DFT results

When GaBi15La16O48 (R3, no. 146) is calculated with HSE06, the computed energy gap including spin-orbit interaction is 3.81 eV, the ρ is 7.62 g/cm^3 and the energy relative to competing phases is 120 meV/atom.

When Magnéli phase Ti9O17(-111) surface is calculated with r2SCAN, the CO adsorption energy (r2SCAN) is -0.495 eV.

Measurements on NiSi (Pnma) find a formation enthalpy of -20.5 kcal/mol, or -0.444 eV/atom (298 K, listed as formation energy). When ε-FeSi-type NiSi is calculated with PBEsol, the ΔHf is -0.5 eV atom⁻¹.

We ran r2SCAN+U on the (010) surface of MgNiSiO4 (Imma) and found that its surface energy γ is 2.0 J/m^2.

We ran r2SCAN on GaTi6Ge (P-6m2, no. 187) and found that its volume per atom is 16 A^3/atom.

Experiment gives MnTa2O6 (Pbcn) a volume of 11.71 Å³/atom (diffraction). We ran HSE06 on MnTa2O6 (P42/mnm) and found that its volume per atom is 12 A^3/atom.

We ran r2SCAN+rVV10 on PbMoTi2 (P4/mmm, no. 123) and found that its G is 59 GPa and its modulus of elasticity is 156 GPa.

We ran r2SCAN on LaSiO(201) surface (P4/nmm, no. 129) (remark: perhaps lowered by a distortion) and found that its surface energy γ is 0.2 J/m^2.

We ran r2SCANh on Ga26PbN27 (Fm-3m, no. 225) and found that its ρ is 7.73 g/cm^3 and its energy relative to competing phases is 545 meV/atom.

We ran r2SCAN on OsSc3O (Cmcm, no. 63) and found that its bulk modulus K is 136 GPa.

We ran r2SCAN+rVV10 on SnAl2Te (I-42d, no. 122) and found that its ΔHf is -0.1 eV atom⁻¹.

We ran r2SCAN+rVV10 on the (010) surface of Mg2CdS3 (Fdd2) and found that its electron affinity Eea calculated with a semilocal XC functional is 3.66 eV and its ionization energy (IE) calculated with a semilocal XC functional is 6.73 eV.